Compound  Symmetry  System  Functional  Remark  Result  experimental value
Ru(0001)-supported Pt3Sn with an applied strain of −1.5% at 250 °C  -  -  VASP (RPBE)  -  lowest ΔE for place exchange with the second layer 1.09 eV; E_ad of CO -0.388 eV; ν(M–CO) of atop CO 476 1/cm; atop CO C-O stretch 2064 1/cm  -
Nb5CuSn3  P63/mcm  interstitial O  BEEF-vdW  -  binding energy of a single interstitial O atom 1.44 eV; volume change on inserting one O atom 12.0 Å^3; change in total magnetic moment of the cell on adding one O atom 0.00 Bohr magnetons  -
CaLaS2F  P4/nmm  -  PET-OMat, on slabs that it relaxed and DFT didn't  -  Wulff-averaged surface energy from slabs optimized solely with a machine-learned force field 0.45 J m-2; surface area contribution of the main facet family to the equilibrium morphology (slabs optimised with an ML potential alone) 62 %; flatness of the equilibrium crystal shape from slabs relaxed only with a machine-learned interatomic potential 1.43; elongation ratio of the Wulff construction (ML-potential-relaxed slabs, no DFT relaxation) 1; sphericity of the equilibrium crystal shape (MLIP-only slab relaxation) 0.84  -
HF in the presence of trifluoroacetic acid (TFA) at 210 °C and 10000 Pa  -  -  B3LYP-D3(BJ)  the pressure is the additive's, beside 1,000 Pa of HF  TS energy of the additive-assisted pathway on oxide 0.26 eV  -
lead platinum zirconium oxide Pb4PtZr3O12  R3c  K_Pb defect  the study of a defect (r²SCAN, against HSE06's band edges, with one trapped carrier's self-interaction removed)  -  ΔH_f of the defect at E_F = E_VBM + E_g/2 in its most favorable growth limit -0.69 eV; defect emission peak energy 2.33 eV; classical energy barrier to non-radiative capture at the defect 2.38 eV  -
verbeekite (PdSe2)  -  -  r²SCAN+rVV10  -  V/N 20.4 Å³/atom  PdSe2 (Pbca): volume = 21.20 Å³/atom (diffraction)
Y-Co compound Y3Co2  Pnnm  -  r²SCAN+rVV10  -  total magnetic moment per atom 0.00 μ_B/atom  -
rubidium iodide Rb9I7  Fm-3m  -  HSE06  -  theoretical band-gap energy 1.06 eV  -
ThCuGe  P63/mmc  -  r2SCAN  -  ΔE_f -0.68 eV/atom  -
Bi5NbO8(AsO4)2  P2  -  r²SCAN+rVV10  -  ΔE_f -1.61 eV/atom  -
W2TcSn  Fm-3m  -  r²SCAN+rVV10  -  largest site-resolved magnetic moment 0.96 Bohr magnetons; μ_0M_s 0.00 T; spin polarization ratio at the Fermi energy (absolute value) 0.0 %; ferromagnetic stabilization energy relative to the lowest competing magnetic order -1 meV per magnetic atom  -
ZnAlSbI  P-3m1  -  r²SCAN+D4  -  V/N 31.6 Å³/atom  -
NaAu(IO3)4  C2  -  r2SCAN  -  calculated density 5.28 g cm⁻³; decomposition energy (negative if stable) 15 meV/atom; cohesive energy 2.85 eV/atom  -
α-quartz GeO2  -  without spin polarization  HSE06+D3  -  ΔE_f -1.71 eV/atom  GeO2 (P3121): formation enthalpy = -550 kJ/mol, or -1.9 eV/atom (298 K, thermochemical tables)
isolated Pb atom in bulk Ag subjected to −1.5 GPa at 500 °C  -  -  PBEsol energies in the five-frequency model  positive pressure is hydrostatic tension  impurity diffusion activation energy 1.68 eV  -
Ta-Pt-Sn compound TaPtSn  F-43m  -  r2SCAN  -  ΔE_f -0.28 eV/atom  -